Calculated properties

Crystal	Symmetry	Case	measured	Method	Remark	Result
NV	P63/mmc, #194	at 9 GPa	NV (Fm-3m) at ambient pressure: volume = 8.82 Å³/atom (293 K, diffraction)	MACE-MPA-0 (machine-learned potential)	-	V/N 8.6 Å^3/atom
Br4KSc	Cmmm, #65	+1.5% shear strain between [001] and [100]	-	r2SCAN	-	calculated smallest direct gap 2.804 eV
AlB2-type ErSi2	-	-3% biaxial strain in the (0001) plane	-	CHGNet 0.3.0 (machine-learned potential)	-	strain energy 17.49 meV per atom; mean biaxial stress (tension positive) -5.878 GPa
WSnSeTe3	P3m1	-	-	PBE+D3(BJ)	-	V/N 25.4 Å^3/atom
Heusler GeMnPd2	-	-	-	PET-OMat-S (machine-learned potential)	-	enthalpy of formation -0.34 eV per atom
TiSiO4	F-43m	at 5 GPa	-	PBE	-	lowest optical-branch frequency at the BZ center (negative for an imaginary mode) -124.2 1/cm
Ni6CuAl	P4/mmm	+1.8% shear strain between [001] and [110]	-	PBEsol	-	net magnetization 0.26 Bohr magnetons per atom
AgAlCu	P3m1, #156	at 9 GPa	-	LDA	-	calculated band gap 0.00 eV
Al2O5Si	Cmcm, #63	-	Al2O5Si (Pnma): band gap = 9.1 eV (single crystal, XPS valence edge plus core-level electron energy loss onset)	r2SCAN	-	calculated smallest direct gap 6.133 eV
Bi2MnO8Zn2	P21/c, #14	-	-	PBE+U	-	enthalpy of formation -1.50 eV per atom
AuC2O6Ru	R-3, #148	-	-	MACE-MPA-0 (machine-learned potential)	doubtful: it relaxed to a cell whose proportions differ from the given one's by over 8%; without LO-TO splitting	highest-frequency Γ mode without LO–TO splitting 1174 1/cm
Cd3Se2Te2Zn	Cm, #8	-2% uniaxial strain along [001]	-	GLLB-SC	-	hole effective mass (harmonic mean over directions) 0.224 m0